Calculated properties

According to HSE06, tetragonal As4 Ge1 Sn1 Zn2 in I-4 has a mean atomic volume of 24.1 Å^3/atom.
As measured, AlSiP3 (Pnma) has a volume of 17.61 Å³/atom (diffraction). At the PBEsol level, AlSiP3 in Pnma shows a mean atomic volume of 17.5 Å^3/atom.
At the EAM (force field) level, Ta3W2Mo in Cmmm shows a mean atomic volume of 16.8 Å^3/atom.
At the EAM (force field) level, monoclinic Co2 Ni3 Pd1 in C2/m shows a mean atomic volume of 11.8 Å^3/atom.
When LuPo (Fm-3m) is measured, the volume is 29.20 Å³/atom (diffraction). According to PBEsol, cubic lutetium polonide in Fm-3m has a mean atomic volume of 29.0 Å^3/atom.
According to r2SCAN, tetragonal Al2 Cu1 Li1 Se4 in I-42m has a mean atomic volume of 22.2 Å^3/atom.
According to LDA, NaCl-type barium monoxide has a mean atomic volume of 20.1 Å^3/atom.
At the PET-OMat-S (machine-learned potential) level, hexagonal Pd1 Si2 Y3 Zn3 in P-62m shows a mean atomic volume of 19.4 Å^3/atom.
At the HSE06 level, orthorhombic Si2 Ti1 W1 Zr1 in Cmmm shows a mean atomic volume of 15.8 Å^3/atom.
As measured, Y2O3 (Ia-3) has a volume of 14.90 Å³/atom (295 K, diffraction). According to SevenNet-0 (machine-learned potential), monoclinic Y2O3 in C2/m has a mean atomic volume of 14.1 Å^3/atom.
According to PBEsol, tetragonal Hf2 Pd1 Pt11 Sc2 in I4/mmm has a mean atomic volume of 15.5 Å^3/atom.
At the PBEsol level, Ca6S5 in C2/m shows a mean atomic volume of 24.2 Å^3/atom.
As measured, CuCl (F-43m) has a volume of 19.90 Å³/atom (diffraction). According to r²SCAN+D4, gamma-cuprous chloride has a mean atomic volume of 19.0 Å^3/atom.
According to PET-OMAD-S (machine-learned potential), hexagonal Bi1 Hf6 Hg1 Pb1 in P-6 has a mean atomic volume of 21.9 Å^3/atom.
At the r2SCAN level, cubic Cu1 Ga1 Ir1 V1 in F-43m shows a mean atomic volume of 13.3 Å^3/atom.
According to PET-OMat-S (machine-learned potential), cubic manganese aluminum in Pm-3m has a mean atomic volume of 12.7 Å^3/atom.
According to PBEsol, L12 CoNi3 in Pm-3m has a mean atomic volume of 10.4 Å^3/atom.
At the PBEsol level, MgLa3Al in Cmcm shows a mean atomic volume of 29.0 Å^3/atom.
According to r2SCAN, tetragonal Ag1 Cu1 Mn1 S4 Si1 in I-4 has a mean atomic volume of 19.8 Å^3/atom.
According to MS-PBEl, orthorhombic Al1 Hf2 N1 Zr1 in Cmc21 has a mean atomic volume of 16.9 Å^3/atom.
At the r2SCAN level, tetragonal Ag1 Br5 Cl1 Cs2 Pb1 in I4mm shows a mean atomic volume of 35.0 Å^3/atom.
Measurements on PbO2 (P42/mnm) find a volume of 13.87 Å³/atom (diffraction). According to SevenNet-0 (machine-learned potential), orthorhombic lead(IV) oxide in Pnma has a mean atomic volume of 14.1 Å^3/atom.
At the PBEsol level, Al5AsTe2Se2 in Immm shows a mean atomic volume of 21.2 Å^3/atom.
According to PBEsol, monoclinic Ag2 As2 Au1 K3 in C2/m has a mean atomic volume of 26.8 Å^3/atom.
At the PBEsol level, rhombohedral Al2 Mo4 Ta1 W1 in R-3m shows a mean atomic volume of 15.4 Å^3/atom.
According to vdW-DF3-opt1, cubic In2 N1 Ni6 in Fm-3m has a mean atomic volume of 11.8 Å^3/atom.
As measured, CoGeO3 (C2/c) has a volume of 11.11 Å³/atom (diffraction). At the PBEsol level, monoclinic cobalt metagermanate shows a mean atomic volume of 10.8 Å^3/atom.
At the HSE06 level, CaPdGa2Si in C2 shows a mean atomic volume of 18.4 Å^3/atom.
Experimentally, FeO (Fm-3m) has a volume of 10.12 Å³/atom (298 K, diffraction). According to PBEsol, B1 ferrous oxide has a mean atomic volume of 9.6 Å^3/atom.
According to PET-MAD-S 1.6 (machine-learned potential), monoclinic Pb7 Pd7 Sn1 in Pm has a mean atomic volume of 22.0 Å^3/atom.
At the vdW-DF2 level, tetragonal S1 Sn1 Y2 in I41/amd shows a mean atomic volume of 27.7 Å^3/atom.
At the PBEsol level, rhombohedral Ba2 Cu1 Pt1 in R3m shows a mean atomic volume of 34.9 Å^3/atom.